Simulation summary

trigonal Mo2Rh3 (P-3m1, no. 164), at a pressure of 20 GPa
functional: DFT (PBEsol)
unit-cell edge length a: 2.659 Å
c: 22.00 Å
mass density: 12.34 g/cm3
avg. NN distance rNN: 2.619 Å
smallest first-neighbour distance of molybdenum: 2.605 Å
distance from molybdenum to the furthest atom in its first coordination sphere: 2.834 Å

monoclinic AlB7N8 (Cm, no. 8), +2% isotropic strain within the (001) plane
functional: DFT (PBE)
unit-cell edge length a: 11.77 Å
cell length b: 2.681 Å
c: 8.783 Å
mass density: 3.318 g/cm3
avg. NN distance rNN: 1.584 Å
smallest first-neighbour distance of aluminum: 1.791 Å

Hf2Ta3WC6 (C2), +1% uniaxial strain along [100]
functional: DFT (PBE)
unit-cell edge length a: 5.580 Å
cell length b: 9.558 Å
c: 5.508 Å
mass density: 13.87 g/cm3
avg. NN distance rNN: 2.235 Å
smallest first-neighbour distance of carbon: 2.219 Å

orthorhombic PtGe2 (platinum digermanide) (Pnnm, no. 58)
functional: DFT (PBE)
unit-cell edge length a: 5.830 Å
cell length b: 6.267 Å
c: 2.991 Å
mass density: 10.34 g/cm3
avg. NN distance rNN: 2.533 Å
smallest first-neighbour distance of germanium: 2.533 Å
experiment: a = 5.779, b = 6.197, c = 2.914 Å (diffraction, on the paper's own axes)

monoclinic NbMo3N4 (C2/m, no. 12), +1% isotropic strain within the (010) plane
functional: DFT (PBE)
unit-cell edge length a: 12.62 Å
cell length b: 2.856 Å
c: 10.08 Å
mass density: 8.718 g/cm3
avg. NN distance rNN: 2.186 Å
smallest first-neighbour distance of molybdenum: 2.177 Å

Cu2SnS3 (Cc), -1.6% uniaxial strain along [010]
functional: DFT-LDA
unit-cell edge length a: 6.570 Å
cell length b: 11.12 Å
c: 6.595 Å
mass density: 5.026 g/cm3
avg. NN distance rNN: 2.265 Å
smallest first-neighbour distance of tin: 2.396 Å
experiment: Cu2SnS3 (Cc): a = 6.65, b = 11.53, c = 6.66 Å (powder, on the paper's own axes); unstrained Cu2SnS3 (monoclinic, Cc): density = 4.708 g/cm³ (X-ray density)

Ba3SrO2I4 (Cm)
functional: DFT (PBE)
unit-cell edge length a: 15.58 Å
cell length b: 6.816 Å
c: 7.788 Å
mass density: 4.711 g/cm3
avg. NN distance rNN: 2.897 Å
angle β between the conventional lattice vectors a and c: 117.6 deg

triclinic BaFe2V2O8 (P1, no. 1)
functional: PBE+U
unit-cell edge length a: 5.177 Å
cell length b: 5.182 Å
c: 8.220 Å

MgCdF4 (Cmmm), +0.5% biaxial strain in the (001) plane
functional: DFT (PBEsol)
unit-cell edge length a: 6.998 Å
cell length b: 7.004 Å
c: 3.227 Å
mass density: 4.467 g/cm3
avg. NN distance rNN: 2.039 Å
smallest first-neighbour distance of cadmium: 2.220 Å

Na2SO (P31m), -2% biaxial strain in the (0001) plane
functional: DFT (PBE)
unit-cell edge length a: 7.032 Å
c: 4.891 Å
mass density: 2.236 g/cm3
avg. NN distance rNN: 2.052 Å
smallest first-neighbour distance of sodium: 2.277 Å
distance from sodium to the furthest atom in its first coordination sphere: 2.493 Å

LuFeO3 (Cc)
functional: PBE+U
unit-cell edge length a: 10.40 Å
cell length b: 6.003 Å
c: 11.72 Å
angle β between the conventional lattice vectors a and c: 90.10 deg

hexagonal TbMn9In2 (P63/mmc, no. 194)
functional: DFT (PBE)
unit-cell edge length a: 5.139 Å
c: 15.61 Å

CsPbClI2 (Pmmm)
functional: DFT (PBEsol)
unit-cell edge length a: 4.548 Å
cell length b: 5.544 Å
c: 8.362 Å
mass density: 4.957 g/cm3
avg. NN distance rNN: 3.209 Å

trigonal selenium
functional: r²SCAN+D3(BJ)
remark: doubtful
unit-cell edge length a: 4.316 Å
experiment: a = 4.364, c = 4.959 Å (trigonal A8, 298 K)

β-LiPb (Pm-3m, no. 221)
functional: DFT (PBEsol)
unit-cell edge length a: 3.510 Å
mass density: 8.221 g/cm3
avg. NN distance rNN: 3.040 Å
experiment: a = 3.529 Å (β, CsCl type, high-temperature form)

rhombohedral ordered Cd0.5Hg0.5S (R3m, no. 160)
functional: DFT (PBE)
unit-cell edge length a: 4.217 Å
c: 20.61 Å
mass density: 5.920 g/cm3
avg. NN distance rNN: 2.575 Å
smallest first-neighbour distance of cadmium: 2.570 Å
distance from cadmium to the furthest atom in its first coordination sphere: 2.572 Å

orthorhombic GdPd (Cmcm, no. 63)
functional: DFT (PBEsol)
unit-cell edge length a: 3.735 Å
cell length b: 10.52 Å
c: 4.494 Å
mass density: 9.923 g/cm3
avg. NN distance rNN: 2.894 Å
smallest first-neighbour distance of gadolinium: 2.912 Å
experiment: a = 3.736, b = 10.55, c = 4.548 Å (diffraction, on the paper's own axes)

tetragonal TiVO4 (P-421m, no. 113), +1% strain applied along the [110] axis
functional: DFT (PBEsol)
unit-cell edge length a: 4.580 Å
c: 5.750 Å
mass density: 4.482 g/cm3
avg. NN distance rNN: 1.884 Å
smallest first-neighbour distance of titanium: 1.887 Å
distance from titanium to the furthest atom in its first coordination sphere: 2.037 Å

antiperovskite Ca3PbO, at a pressure of 1 GPa
functional: DFT (PBEsol)
unit-cell edge length a: 4.779 Å
mass density: 5.226 g/cm3
avg. NN distance rNN: 2.587 Å
smallest first-neighbour distance of oxygen: 2.389 Å
distance from oxygen to the furthest atom in its first coordination sphere: 2.389 Å
ΔV/V: -1.646 %
experiment: Ca3PbO (Pm-3m) at ambient pressure: a = 4.847 Å (diffraction)

monoclinic PtNi3Ge2Si2 (Pm, no. 6)
functional: DFT (PBE)
unit-cell edge length a: 5.391 Å
cell length b: 3.493 Å
c: 5.863 Å
mass density: 8.612 g/cm3
avg. NN distance rNN: 2.354 Å
angle β between the conventional lattice vectors a and c: 90.38 deg

orthorhombic La4Mn3FeSi4 (Pmm2, no. 25)
functional: DFT (PBEsol)
unit-cell edge length a: 4.040 Å
cell length b: 8.036 Å
c: 7.258 Å
mass density: 6.261 g/cm3
avg. NN distance rNN: 2.573 Å

tetragonal AgCuIn4 (I422, no. 97)
functional: DFT (PBEsol)
unit-cell edge length a: 6.774 Å
c: 5.347 Å
mass density: 8.535 g/cm3
avg. NN distance rNN: 2.812 Å

SbI3 (P63)
functional: r²SCAN+D3(BJ)
unit-cell edge length a: 7.484 Å
c: 7.168 Å
mass density: 4.799 g/cm3
avg. NN distance rNN: 2.803 Å
smallest first-neighbour distance of iodine: 2.803 Å
distance from iodine to the furthest atom in its first coordination sphere: 3.475 Å
experiment: SbI3 (hexagonal, R-3): density = 4.917 g/cm³ (290 K)

Tl3AsSe2S (Cm), +0.8% uniaxial strain along [001]
functional: DFT (PBE)
unit-cell edge length a: 7.855 Å
cell length b: 10.07 Å
c: 6.422 Å
mass density: 6.679 g/cm3
avg. NN distance rNN: 2.640 Å
smallest first-neighbour distance of thallium: 3.006 Å